Calculated properties

formula & space group & functional & result & experiment \\
\hline
trigonal BaLaAu₂Sn₂ & P3̄m1 & r²SCAN & spectral reflectance R(λ) at 450 nm 36 %; spectral reflectance R(λ) at 550 nm 38 %; spectral reflectance R(λ) at 633 nm 50 %; spectral reflectance R(λ) at 650 nm 52 % & - \\
Sr2MgAu & Amm2 & r²SCAN & gold 5d occupation number per atom 9.9; gold 5d band centre (filled states only, Fermi level at zero) -4.66 eV & - \\
tetragonal CrRh₄ & I4/mmm & r²SCAN & plasma energy ħω_p 5.22 eV; root mean square (RMS) electron velocity on the Fermi surface 3.69 ×10⁵ m/s; product of electrical resistivity ρ and carrier mean free path λ 7.42 ×10⁻¹⁶ Ω m²; ħω_p,min 3.17 eV; maximum Drude plasma frequency 5.99 eV; product of resistivity and electron mean free path along the most favourable axis 5.85 ×10⁻¹⁶ Ω m² & - \\
orthorhombic Sr₂PdSn₆ & Amm2 & r²SCAN & average Sr Bader charge 1.38 e; average Pd Bader charge -0.95 e; average Sn Bader charge -0.30 e & - \\
Zr2TiAl & P4/mmm & r²SCAN & C11 130 GPa; C12 55.7 GPa; C13 90.3 GPa; C33 138 GPa; C44 83.1 GPa; C66 56.5 GPa & - \\
Na2SeS3 & P21/c & r²SCAN & selenium 4p occupation number per atom 3.5; sulfur 3p occupation number per atom 4.8; sulfur 3p band centre (filled states only, valence band top at zero) -1.49 eV & - \\
Magnéli phase Ti₆O₁₁ & - & HSE & calculated minimum direct band gap 1.18 eV & - \\
YAu8In2 & C2/m & r²SCAN & mean Bader basin volume V_Bader of Y 14.4 Å3; mean Bader basin volume V_Bader of Au 20.8 Å3; mean Bader basin volume V_Bader of In 17.0 Å3 & - \\
C4H10CdCl4F6N2 & C2/c & r²SCAN+rVV10 & nitrogen 2p occupation number per atom 3.9; nitrogen 2p band centre (filled states only, valence band top at zero) -7.39 eV; hydrogen 1s occupation number per atom 0.5; hydrogen 1s band centre (filled states only, valence band top at zero) -6.29 eV; cadmium 4d occupation number per atom 10; cadmium 4d band centre (filled states only, valence band top at zero) -6.32 eV & - \\
monoclinic CoRhSe₄ & P2₁/c & r²SCAN & Co atomic magnetic moment μ(Co) 1.65 Bohr magnetons; Rh atomic magnetic moment μ(Rh) 0.16 Bohr magnetons & - \\
rhombohedral CaBiO₃ & R3 & r²SCAN & shear modulus 48.1 GPa; E-modulus 127 GPa; Poisson's ratio σ 0.32; density 6.60 g/cc; bulk modulus (K) 111 GPa; elastic anisotropy index Aᵁ 0.31 & - \\
CdP2O6 & P212121 & r²SCAN & cell volume per atom 13.0 Å³ per atom & CdP2O6 (C2/c): volume = 13.41 Å³/atom (296 K, diffraction) \\
monoclinic La₂Fe₂C₃ & C2/m & r²SCAN & magnetic moment 0.00 μB/atom & - \\
Sc4Pt5Cu & P4/mmm & r²SCAN & spectral reflectance R(λ) at 450 nm 38 %; spectral reflectance R(λ) at 550 nm 44 %; spectral reflectance R(λ) at 633 nm 49 %; spectral reflectance R(λ) at 650 nm 51 % & - \\
cubic NaEuB₁₂ & Fm3̄m & r²SCAN & magnetic moment 0.00 μB/atom & - \\
rhombohedral SrMoF₆ & R3̄ & r²SCAN+U & magnetic polarization J 0.17 T & - \\